Q: What does DFT-PBE give for CoGe₄Ni₂Pd in Pm, monoclinic (-1.2% equibiaxial strain in (001))?
A: The density of states within about 0.2 eV of the Fermi level is 0.334 states/eV per atom.

Task: estimate the RPBE result for Al2B2N3Sb in P3m1.
Answer: density of states within about 0.2 eV of the Fermi level 0.197 states/eV per atom

Q: What does rSCAN give for TaNbAl6 in C2/m (at 4 GPa)?
A: The density of states within about 0.2 eV of the Fermi level is 0.113 states/eV per atom.

Q: What does DFT-PBE give for InGaNAs in R3m (-3% biaxial strain in the (0001) plane, other dimensions held)?
A: The density of states within about 0.2 eV of the Fermi level is 0.112 states/eV per atom, the energy relative to the unstrained cell is 23.64 meV/atom and the mean in-plane stress, positive in tension is -6.761 GPa.

Task: estimate the vdW-DF-cx result for Ni₃Pt₃Sn₂ in P4̄m2, tetragonal (-0.8% strain applied along the [110] axis) (remark: doubtful).
Answer: density of states within about 0.2 eV of the Fermi level 0.397 states/eV per atom

Task: estimate the LDA+SOC result for HgPb in P6̄m2, hexagonal.
Answer: density of states within about 0.2 eV of the Fermi level 0.378 states/eV per atom

Q: What does vdW-DF give for O₅TiW in Amm2, orthorhombic (+1.2% equibiaxial strain in (010))?
A: The density of states within about 0.2 eV of the Fermi level is 0.087 states/eV per atom.

Q: What does DFT-PBE give for AgMo in Cmmm, orthorhombic (+2.4% strain applied along the [100] axis)?
A: The density of states within about 0.2 eV of the Fermi level is 0.697 states/eV per atom, the mean Fermi velocity is 5.642 10⁵ m/s, the energy relative to the unstrained cell is 1.153 meV/atom and the uniaxial stress, positive in tension is 0.698 GPa.

Q: What does DFT-PBEsol give for Au₂CoCu in C2/m, monoclinic (at p = 12 GPa)?
A: The density of states within about 0.2 eV of the Fermi level is 0.981 states/eV per atom, the spin polarisation near the Fermi level is -71.05 % and the largest spin moment on one atom is 1.614 μB.

Task: estimate the DFT-PBE result for AsCuLi₂ in Fm3̄m, cubic (lattice parameters set to Li₂CuSb values).
Answer: density of states within about 0.2 eV of the Fermi level 0.346 states/eV per atom and mean Fermi velocity 5.106 10⁵ m/s

Q: What does DFT (LDA) give for IrNiPt₂Si₄ in Pm, monoclinic?
A: The density of states within about 0.2 eV of the Fermi level is 0.243 states/eV per atom.

Task: estimate the DFT-PBEsol result for AuMnP in P-62m (on the lattice of CuMnP).
Answer: density of states within about 0.2 eV of the Fermi level 0.442 states/eV per atom, spin polarisation near the Fermi level -63.67 % and largest spin moment on one atom 1.398 μB

Task: estimate the revPBE result for AgAuHg₆ in R3̄m, rhombohedral.
Answer: density of states within about 0.2 eV of the Fermi level 0.320 states/eV per atom

Measurements on SY (Fm-3m) find a shear modulus of 48.88 GPa (single crystal, isotropic average of ultrasonic single-crystal elastic constants), a Young's modulus of 125.5 GPa (single crystal, isotropic average of ultrasonic single-crystal elastic constants), a C11 of 250 GPa and a C12 of 20 GPa.
Q: What does DFT-PBEsol give for rock-salt SY in Fm3̄m, cubic?
A: The density of states within about 0.2 eV of the Fermi level is 0.442 states/eV per atom, the mean Fermi velocity is 8.956 10⁵ m/s, the shear modulus (Hill average) is 47.34 GPa, the Young's modulus (Hill average) is 123.3 GPa, the elastic constant C11 is 256.9 GPa and the elastic constant C12 is 27.35 GPa.

Q: What does DFT-PBEsol give for ZrTiSi4 in F222 (+1% uniaxial strain along [001])?
A: The density of states within about 0.2 eV of the Fermi level is 0.356 states/eV per atom, the energy relative to the unstrained cell is 1.795 meV/atom and the uniaxial stress, positive in tension is 3.727 GPa.

Task: estimate the LAK result for AlCo in R3̄m, rhombohedral (+2% equibiaxial strain in (0001)).
Answer: density of states within about 0.2 eV of the Fermi level 0.506 states/eV per atom, mean Fermi velocity 4.567 10⁵ m/s, spin polarisation near the Fermi level -45.91 % and largest spin moment on one atom 1.579 μB

Q: What does DFT (LDA) give for Ag₂In₂Si in Cm, monoclinic (remark: doubtful: the k-mesh, or the interpolation on it, may be too coarse)?
A: The density of states within about 0.2 eV of the Fermi level is 0.363 states/eV per atom.

Measurements on unstrained CoPd (phase not stated) find an ordered moment of 2 μB (for Co, neutron diffraction).
Task: estimate the DFT-PBEsol result for CoPd in R3̄m, rhombohedral (-0.5% strain applied along the [0001] axis).
Answer: density of states within about 0.2 eV of the Fermi level 1.082 states/eV per atom, mean Fermi velocity 3.557 10⁵ m/s, spin polarisation near the Fermi level -73.71 %, largest spin moment on one atom 1.907 μB, energy relative to the unstrained cell 0.375 meV/atom and uniaxial stress, positive in tension -1.688 GPa

Task: estimate the DFT (LDA) result for Ti3Zr2N5 in R-3m.
Answer: density of states within about 0.2 eV of the Fermi level 0.383 states/eV per atom

Q: What does rSCAN give for rhombohedral Bi in R-3m (-1% biaxial strain in the (0001) plane)?
A: The density of states within about 0.2 eV of the Fermi level is 0.086 states/eV per atom, the energy relative to the unstrained cell is 1.611 meV/atom and the mean in-plane stress, positive in tension is -0.667 GPa.

Q: What does LDA (VWN) give for Al2AsSb in P-4m2?
A: The density of states within about 0.2 eV of the Fermi level is 0.377 states/eV per atom.

Task: estimate the DFT-PBE result for PtTi in Pm3̄m, cubic (lattice parameters set to NiTi values).
Answer: density of states within about 0.2 eV of the Fermi level 1.249 states/eV per atom and mean Fermi velocity 4.452 10⁵ m/s

Task: estimate the DFT (LDA) result for Al₂NiTa in I4̄m2, tetragonal (+3% strain applied along the [110] axis).
Answer: density of states within about 0.2 eV of the Fermi level 0.749 states/eV per atom, mean Fermi velocity 3.115 10⁵ m/s and energy relative to the unstrained cell 9.010 meV/atom

Q: What does DFT (LDA) give for CTa in F4̄3m, cubic?
A: The density of states within about 0.2 eV of the Fermi level is 0.365 states/eV per atom and the mean Fermi velocity is 6.889 10⁵ m/s.